Computed values

Formula & Space group & Case & measured & Method & Remark & Result \\
\hline
(0 0 1) bcc K surface & - & 7.8 Å thick film & - & r2SCAN & doubtful & mean distance to the nearest neighbour 4.638 Å; distance between the film's outermost nuclei 5.372 Å; shortest distance between two atoms 4.638 Å \\
Sc$_2$SeTe$_2$ & R-3m & 2D sheet, thickness of 3 layers & - & LDA & - & density of states within about 0.2 eV of the Fermi level 0.125 states/eV per atom \\
TiMo$_3$Al$_3$ & R3 & vanadium dopant on a Ti site, 1 of 5 replaced & - & LDA & - & substitution energy 0.1 eV \\
(11-20) NaKCl$_2$ surface & R-3m & 4.3 Å thick film & - & LDA & - & ionization potential 6.4 eV \\
In3PAs2 & C2 & - & - & SevenNet-l3i5+D3(BJ) (machine-learned potential) & - & bulk modulus 57 GPa \\
Cd$_2$Zn$_3$SeTe$_4$ & Cm & neutral Zn antisite on the Te site (Zn$_\text{Te}$) (site 4 of 4), calculated in a cell of 30 atoms & - & PBEsol & - & mean outward shift of the defect site's first shell of neighbours -0.059 Å; largest shift of a host atom 0.150 Å \\
3C-SiC & - & Sn dopant on a Si site (Sn$_\text{Si}$), 1 of 27 replaced & - & PET-OMat-S (machine-learned potential) & - & substitution energy 3.0 eV \\
Bi$_3$SbTe$_6$ & Cm & 2D sheet, layer number N = 1 & - & HSE06@PBE & doubtful: the k-points may have missed a band edge, or a crossing of bands & calculated smallest direct gap 1.629 eV \\
GaAlP2 & R3m & neutral Al-on-Ga antisite, 28-atom cell, from the pure elements & - & MACE-MPA-0 (machine-learned potential) & - & formation energy -0.4 eV \\
PtCu$_2$Al$_6$ & P-3m1 & Si dopant on an Al site (Si$_\text{Al}$) (next to 1 Cu and 3 Pt), x_Si = 4.17% & - & PBEsol & - & lattice constant a 4.078 Å; lattice constant c 10.06 Å; mean distance from the doped site to its 4 nearest neighbours 2.457 Å; change in volume per atom -0.509 % \\
(0 0 1) β-GaAlO$_3$ surface & - & 16.7 Å thick film & GaAlO3 (alloy, R-3c): band gap 6.45 eV (film, XPS energy-loss onset) & HSE06@PBE & - & calculated smallest direct gap 3.733 eV \\
HfZrTiN$_3$ & P3m1 & neutral Zr antisite on the Hf site (Zr$_\text{Hf}$), 24-atom simulation cell, with respect to the elemental phases & - & PET-OMAD-S (machine-learned potential) & - & formation energy 0.0 eV \\
IrRhAl2 & P4/mmm & (110) surface, 4.2 Å film & - & LDA & doubtful: it includes the strain energy of another functional's geometry & surface energy 2.5 J/m² \\
(1 0 0) Si$_3$C$_2$Ge surface & C2 & 5.1 Å thick film & - & PBE & - & surface energy 1.1 J/m² \\
In$_3$Ga$_2$AlP$_6$ & C2 & - & - & AM05 & doubtful: it includes the strain energy of another functional's geometry & formation energy -0.3 eV per atom \\
Ta$_2$W$_2$S$_5$Se$_3$ & Cm & - & - & LAK & doubtful & density of states within about 0.4 eV of the Fermi level 0.407 states/eV per atom \\